* VSn3SSe7 [Pm], sheet, thickness 1 layer: HISS largest spin moment on one atom 1.515 μB
* V2OF4 [P-1]: PBEsol+U largest spin moment on one atom 1.983 μB
* SrB2S4 [Cc], Bi substituting for S (site 2 of 4), 1 in 24: r²SCAN+D4 (remark: doubtful: the result may have an error that comes from the set-up or the analysis) largest spin moment on one atom 0.196 μB
* Rb2MoWBr12 [R-3m]: HSEsol largest spin moment on one atom 0.960 μB
* cupric tungstate [P21/c]: r2SCAN meta-GGA (remark: not the ground state) largest spin moment on one atom 0.691 μB; vs measured: CuWO4 (P-1): ordered moment 0.67 μB (for Cu)
* (001)-oriented orthorhombic yttrium orthochromite surface, slab thickness = 10.4 Å: DFT (PBEsol) (remark: not the ground state) largest spin moment on one atom 2.236 μB
* Zn2SnSiAs4 [I-42m], neutral Si interstitial, 32-atom cell: CAM-B3LYP largest spin moment on one atom 0.000 μB
* BaAu2VSe4 [I222], (010) surface, 7.8 Å film: BEEF-vdW largest spin moment on one atom 1.087 μB
* neodymium tribromide [Cmcm], sheet, 2-layer slab: HSE03 largest spin moment on one atom 2.853 μB
* (001)-oriented CuZn2P2O8 surface [P-1], slab thickness = 6.1 Å: r²SCAN+D3(BJ) largest spin moment on one atom 0.686 μB
* Cu2MgZnP4O14 [C2]: r2SCAN meta-GGA (remark: doubtful: two programs disagree under PBEsol) largest spin moment on one atom 0.736 μB, energy of mixing from CuZnP2O7 and CuMgP2O7 in the C2/c structure -1.272 meV/atom
* RaMn2O3 [C2/m]: r²SCAN+rVV10 largest spin moment on one atom 4.149 μB
* RbVBr3 [P63/mmc]: r2SCAN meta-GGA largest spin moment on one atom 2.659 μB; vs measured: ordered moment 1.5 μB (hexagonal, for V, extrapolated to 0 K)
* VPtSSe3 [Cm], sheet, thickness 1 layer: rVV10 largest spin moment on one atom 1.056 μB
* (010)-oriented ZrVS4 surface [Pc], slab thickness = 6.0 Å: BLYP largest spin moment on one atom 1.059 μB
* Li2UTe3 [C2/m]: r2SCAN meta-GGA largest spin moment on one atom 2.245 μB
* MnZn2N3 [Cmc21], (100) surface, 9.4 Å film: HSE03 (remark: not the ground state) largest spin moment on one atom 1.920 μB
* (11-20)-oriented FeCo4Ni surface [P3m1], slab thickness = 7.4 Å: r2SCAN meta-GGA largest spin moment on one atom 3.243 μB
* SrV2P4O14 [P-1], O-site Cl (Cl_O) (site 5 of 7), 1-in-28 replacement: DFT (PBEsol) largest spin moment on one atom 1.842 μB
* YbMnSb2 [P4/nmm]: TPSS (remark: 4f moments left out) largest spin moment on one atom 3.585 μB; vs measured: YbMnSb2 (orthorhombic Pnma): ordered moment 3.17 μB (single crystal, for Mn, single-crystal neutron diffraction)
* SrCaMnSe3 [Cmcm]: PBEsol+SOC (remark: not the ground state) largest spin moment on one atom 4.118 μB, largest orbital moment on one atom, in size 0.021 μB
* NpOSe [P4/nmm]: DFT (PBEsol) largest spin moment on one atom 2.700 μB
* (101)-oriented americium(III) oxychloride surface [P4/nmm], slab thickness = 13.6 Å: PBEsol+U largest spin moment on one atom 5.352 μB
* Cs2TlTiBr6 [I4/mmm]: r2SCAN meta-GGA largest spin moment on one atom 0.899 μB
* BaOsTeO6 [P312]: r2SCAN meta-GGA largest spin moment on one atom 1.556 μB
* ZrHf2Ta2Co [I-4m2]: DFT (PBEsol) (remark: doubtful) largest spin moment on one atom 0.252 μB
* Ca3NiMnO6 [R-3c]: r2SCAN meta-GGA (remark: not the ground state; doubtful: two programs disagree under PBEsol) largest spin moment on one atom 2.758 μB; vs measured: ordered moment 2.2 μB (for Mn, neutron powder diffraction)
* CaV2O5 [P21/m]: BLYP largest spin moment on one atom 0.924 μB
* Na2CrF4 [P21/c], (010) surface, 9.4 Å film: r²SCAN+rVV10 largest spin moment on one atom 3.254 μB
* SrMn2F6 [P-31m], (10-11) surface, 3.5 Å film: optB88-vdW largest spin moment on one atom 4.609 μB
* Sr2CuB2O6 [P21/c]: r2SCAN meta-GGA largest spin moment on one atom 0.663 μB
* LaCu3O4 [Pm-3n], Cu-site Fe (Fe_Cu), 1-in-12 replacement: r2SCAN meta-GGA largest spin moment on one atom 2.860 μB